Computed values

[r²SCAN+rVV10] A15 V3Sn in Pm-3n: cell volume per atom = 14.9 A^3/atom [measured: volume = 15.23 Å³/atom (diffraction)]
[DFT-PBEsol] rhombohedral CsErS2 in R-3m, (0001) in-plane biaxial strain of +2.4%: magnetic moment = 0.75 μB/atom
[PET-OMAD-S (machine-learned potential)] cubic SnTi3 in Pm-3n: speed of sound (longitudinal, polycrystalline) = 4.934 km s⁻¹, polycrystalline shear wave velocity = 2.277 km s⁻¹, Debye temperature from elastic constants = 295.4 K
[r²SCAN+rVV10] GeO in Imm2, at 4 GPa: lattice parameter along the a axis = 2.940 Å, b-axis length = 11.81 Å, c lattice constant = 3.733 Å, density ρ = 4.543 g/cm³, mean NN distance = 1.931 Å, shortest O–neighbor distance in the first coordination shell = 1.931 Å
[DFT-r2SCAN] orthorhombic As4GaIn4P in Imm2: E_form = -0.39 eV atom⁻¹
[DFT-PBEsol] rhombohedral AlIn3N4 in R-3m: theoretical E_g^dir = 0.890 eV
[DFT-r2SCAN] tetragonal InRu2Y3 in P4/mmm, (110) in-plane biaxial strain of +2%: strain perpendicular to the (110) plane = -1.833 %
[DFT-HSE06] hexagonal AgPY in P-6m2: Debye temperature from elastic constants = 296.6 K